Simulation summary

At the vdW-DF-C09 level, Cd2BaP2 in I4/mmm shows a volume of 23.6 Å³ per atom.

According to PET-OMAD-S (machine-learned potential), ZnInAsS in R3m, rhombohedral has a volume of 24.0 Å³ per atom.

At the DFT (LDA) level, CsLi2As in Pmmn, orthorhombic shows a volume of 24.9 Å³ per atom.

In the lab, unstrained AgCNS (C2/c) shows a volume of 17.71 Å³/atom (diffraction). According to DFT-PBEsol, AgCNS in R3m (+1% uniaxial strain along [1-100]) has a volume of 21.7 Å³ per atom.

Experiment gives NaAuTe (P63/mmc) a volume of 25.54 Å³/atom (diffraction). At the PET-MAD-S 1.6 (machine-learned potential) level, NaAuTe in F-43m, cubic shows a volume of 25.9 Å³ per atom.

According to hybrid DFT (HSE06), In2Ga2PSb3 in R3m, rhombohedral has a volume of 29.5 Å³ per atom.

At the SG4 level, PbGe3Se2Te2 in Cm, monoclinic shows a volume of 25.2 Å³ per atom.

Experiment gives unstrained VPd3 (I4/mmm) a volume of 14.34 Å³/atom (diffraction). According to hybrid DFT (HSE06), L12 VPd3 (uniaxial strain ε = +1.5% along [111]) (remark: not the ground state; doubtful) has a volume of 15.1 Å³ per atom.